DFT results

compound  symmetry  method  remark  bulk over shear modulus  longitudinal sound speed [km/s]  transverse sound speed [km/s]  mean sound speed [km/s]  Debye temperature [K]  minimum lattice thermal conductivity [W/(m K)]  observed
Sc3MnAl3Si2  P-62m  r2SCAN  metallic, and in good metals electrons carry most of the heat  1.33  7.61  4.67  5.15  596  1.4  -
PbTe  P63/mmc  r²SCAN+rVV10  -  2.31  2.88  1.51  1.69  155  0.31  PbTe (Fm-3m): transverse speed of sound = 1559 m/s, or 1.559 km/s, mean speed of sound = 1.87 km/s (polycrystal, pulse-echo ultrasound), Debye temperature = 136 K (from elastic constants, ultrasonic wave velocity); PbTe (NaCl type, Fm-3m): longitudinal speed of sound = 2900 m/s, or 2.9 km/s